DFT results

| crystal | space group | system | functional | result | experiment |
|---|---|---|---|---|---|
| LiO | P42/mnm | -0.8% uniaxial strain along [100] | PBEsol | calculated smallest direct gap 3.572 eV | unstrained LiO (P63/mmc): optical gap = 3.0 eV (powder, 295 K, UV/Vis diffuse reflectance) |
| wurtzite indium(III) phosphide | - | - | B3PW91 | calculated band gap 1.64 eV | InP (P63mc): band gap = 1.42 eV (nanostructure, 300 K, photoluminescence) |
| CaGa3Al | #107 | pressurized to 2 GPa | HSE06 | density of states within about 0.2 eV of the Fermi level 0.156 states/eV per atom | - |
| AlCu | #191 | - | r²SCAN | volume 14.9 Å³/atom | AlCu (C2/m): volume = 14.03 Å³/atom (diffraction) |